DFT results

1. hexagonal NbMoN₂ (P6₃/mmc): MACE-MPA-0 (machine-learned potential) volume 11 Å³/atom
2. VMoN2 (P-3m1): PET-OMat-S (machine-learned potential) volume 9 Å³/atom
3. SrZnAlSi2 (P3m1): SevenNet-l3i5 (machine-learned potential) volume 23 Å³/atom
4. hexagonal Y₄P₂Se₃ (P6̄m2): r2SCAN volume 27 Å³/atom
5. triclinic Cu₂ZnSnSTeSe₂ (P1): rev-vdW-DF2 volume 24 Å³/atom
6. tetragonal lithium hydroxide (P4/nmm): r²SCAN+D3(BJ) volume 8 Å³/atom; vs observed: volume = 9.08 Å³/atom (diffraction)
7. cubic Y₃InN₄ (Pm3̄m): PBEsol volume 14 Å³/atom
8. 2H-tin disulfide: PBE+D3(BJ) volume 22 Å³/atom